According to r2SCAN, BaSbO3 [R3] has a cell volume per atom of 17 Å³ per atom. According to PET-OMat-S (machine-learned potential), inverse Heusler Co2NiGa has a cell volume per atom of 12 Å³ per atom. At the MACE-MPA-0 (machine-learned potential) level, Ga3B4P7 [I-4m2, no. 119] ((100) biaxial strain, ε = -1%) shows a cell volume per atom of 15 Å³ per atom. According to MACE-MPA-0 (machine-learned potential), the scandium manganese ruthenium silicide Sc2Mn3RuSi4 [C222, no. 21] has a cell volume per atom of 15 Å³ per atom. At the PBEsol level, the Rh-Sn-Pb compound Rh2Sn3Pb [Fmm2, no. 42] (at 3 GPa) shows a cell volume per atom of 19 Å³ per atom. At the r2SCAN level, PbCdSn2Te3Se [Pmmm, no. 47] shows a cell volume per atom of 31 Å³ per atom. At the r2SCAN+D3(BJ)-ATM level, Li2In2STe3 [C2, no. 5] shows a cell volume per atom of 30 Å³ per atom. According to MS1, Cd2Nb2S7 [C2/m] has a cell volume per atom of 27 Å³ per atom. At the PBEsol level, Si [Ia-3] (+2.4% uniaxial strain along [111]) shows a cell volume per atom of 18 Å³ per atom. Measurements on unstrained Si (Ia-3) find a volume of 18.26 Å³/atom (diffraction). At the r2SCAN level, Sn4SSeTe2 [R-3m, no. 166] (at 1.5 GPa) shows a cell volume per atom of 28 Å³ per atom. According to PET-MAD-S 1.6+D3(BJ) (machine-learned potential), the scandium vanadium oxide ScVO4 [P2/c, no. 13] (-1.6% [010] uniaxial strain) has a cell volume per atom of 10 Å³ per atom. As measured, unstrained ScVO4 (I41/amd) has a volume of 11.79 Å³/atom (296 K, diffraction). At the PBE0-1/3+SOC level, the potassium sodium silver telluride K3Na2AgTe3 [Amm2, no. 38] shows a cell volume per atom of 32 Å³ per atom. At the PET-OMat-S (machine-learned potential) level, EuMnSbF [Pmmn, no. 59] (at 4.5 GPa) shows a cell volume per atom of 19 Å³ per atom. Experiment gives EuMnSbF (P4/nmm) at ambient pressure a volume of 21.93 Å³/atom (293 K, diffraction). At the r2SCAN+rVV10 level, Ir10NiPt [I4/mmm] shows a cell volume per atom of 14 Å³ per atom. At the r2SCAN level, the indium gallium phosphide InGa6P7 [Imm2, no. 44] ((001) biaxial strain, ε = +0.8%) shows a cell volume per atom of 21 Å³ per atom. At the r2SCAN-L level, LaSc3N4 [P-43m] shows a cell volume per atom of 16 Å³ per atom. At the PBEsol level, ScHf3Ta2 [P-62m] shows a cell volume per atom of 20 Å³ per atom. According to PBEsol, Hg2STe [Pmn2_1, no. 31] (at 1.5 GPa) has a cell volume per atom of 29 Å³ per atom. At the TPSSh level, Au2ZnSiTe4 [I-4, no. 82] shows a cell volume per atom of 29 Å³ per atom. According to r2SCAN, MgHg3S2Te2 [Pm] (-0.8% biaxial strain in the (001) plane) has a cell volume per atom of 30 Å³ per atom. At the r2SCAN+D3(BJ) level, the scandium aluminum tungsten oxide ScAlWO6 [P-31c, no. 163] shows a cell volume per atom of 11 Å³ per atom. According to r2SCAN+D3(BJ), ZnPS3 [C2/m, no. 12] has a cell volume per atom of 20 Å³ per atom. According to r2SCAN, CsPbCO3F [P-6m2] (+1.5% biaxial strain in the (0001) plane) has a cell volume per atom of 18 Å³ per atom. Experimentally, unstrained CsPbCO3F (P-6m2) has a volume of 18.35 Å³/atom (293 K, diffraction). According to r2SCAN, the tantalum tungsten nitride TaW2N3 [P31m, no. 157] has a cell volume per atom of 12 Å³ per atom.